Calculated properties

At the PBEsol level, Mg2LaNi (Cmcm) shows a volume of 21.6 Å³/atom. In experiments on it, the volume is 22.75 Å³/atom (diffraction). At the GFN1-xTB (tight binding) level, SnSi7Ge8 (F-43m) shows a volume of 23.6 Å³/atom. According to MACE-MPA-0 (machine-learned potential), NiAgAl2 (R-3m) has a volume of 14.6 Å³/atom. At the MACE-MPA-0 (machine-learned potential) level, CoCuAl2 (Cmme) shows a volume of 12.4 Å³/atom.